DFT results

Formula & Symmetry & Case & Functional & Remark & Result & experimental value \\
\hline
(1 1 0) Rh₂Pd₆ZnIn₇ surface & Fd3̄m, no. 227 & - & RPBE & - & adsorption energy of H by RPBE -0.03 eV & - \\
Rh4Ti3Te4 & I-42m & - & HSE06 & - & calculated band gap 1.18 eV & - \\
KZnH₃ & C2/c, no. 15 & - & r²SCAN & - & density 2.06 g/cm³; energy above competing phases 6 meV/atom; cohesive energy 2.10 eV/atom & - \\
BaFe2Se3 & Pm & - & HSE06 & - & calculated least direct gap 1.98 eV & BaFe2Se3 (Pnma): band gap 0.25 eV (single crystal, 300 K, optical conductivity onset from reflectivity) \\
(112̄0) beta-ThSi₂ surface & - & - & r2SCAN+rVV10 & - & work function 3.77 eV & - \\
Ag₂ScAlSi₄O₁₂ & C2, no. 5 & - & HSE06 & - & volume 11.1 Å³/atom & - \\
Li₂MgHfO₄ & P4̄m2, no. 115 & - & an optimally tuned hybrid (PBE-based, with a spin-orbit correction) & - & calculated excess of the least direct gap over the band gap, by the optimally tuned hybrid 0.25 eV & - \\
Ag₂BiO₄ & I4₁/a, no. 88 & - & r²SCAN & - & volume 13.3 Å³/atom & - \\
Sr₃Ru₂O₉ & R3̄m, no. 166 & - & r²SCAN & - & formation energy -2.02 eV/atom & - \\
Hf₃InB₄Bi & P3m1, no. 156 & - & r²SCAN & - & volume 15.0 Å³/atom & - \\
RbErZnSe₃ & Cmcm, no. 63 & - & r2SCAN+rVV10 & - & formation energy -1.63 eV/atom & - \\
SrSn₂S₃ & Imm2, no. 44 & - & r2SCAN+rVV10 & - & density 4.52 g/cm³; energy above competing phases 69 meV/atom; cohesive energy 4.11 eV/atom & - \\
(CO₂)₂(SO₃) & P2₁, no. 4 & (0 1 3) surface plane & r2SCAN+rVV10 & - & surface energy 0.13 J/m2 & - \\
Pb₂₆BeS₂₇ & Imm2, no. 44 & - & r2SCAN+rVV10 & - & density 7.40 g/cm³; energy above competing phases 33 meV/atom; cohesive energy 3.74 eV/atom & - \\
FePd6Cu & Fm-3m & (111) surface & r²SCAN & - & surface energy 1.53 J/m2 & - \\
hexagonal close-packed Mg & - & dilute Se impurity & PBEsol & - & heat of solution of Se on Mg's site -0.84 eV; heat of solution of Se on Mg's site at saturation 1.69 eV; change of volume by one atom of Se on Mg's site -4.2 Å³ & - \\
(1 1 2̄) Pt₃InSn₅ surface & C2/c, no. 15 & - & r²SCAN & - & work function 4.27 eV & - \\
RbSnBi & P6₃mc, no. 186 & - & r2SCAN+rVV10 & - & density 5.70 g/cm³; energy above competing phases -14 meV/atom; cohesive energy 2.63 eV/atom & - \\
(1 0 1) La₈Sn₃BiON₂F surface & P2₁, no. 4 & - & r²SCAN & on (101), N next to La, H to La and Sn & barrier to splitting adsorbed NH3 in r2SCAN 0.70 eV; transition-state energy for splitting NH3 in r2SCAN -0.23 eV; energy of NH3's fragments side by side in r2SCAN -1.48 eV & - \\
Zr₁₁WC₁₂ & C2/m, no. 12 & - & r²SCAN & - & density 7.22 g/cm³; energy above competing phases 13 meV/atom; cohesive energy 7.67 eV/atom; states at Fermi level 0.20 per eV per atom & - \\
ZrPt₂₇Au₁₇B₆ & P3m1, no. 156 & - & LDA & - & bulk modulus 244 GPa & - \\
(1 0 2̄) MgMo₆Se₈ surface & P1̄, no. 2 & - & r²SCAN & - & work function 5.30 eV & - \\
CaCuAu & Pnma & - & r²SCAN & - & volume 20.1 Å³/atom & - \\
K₈Hg₂In₅VTe₁₆ & P4̄2m, no. 111 & - & r2SCAN+rVV10 & - & volume 33.5 Å³/atom & - \\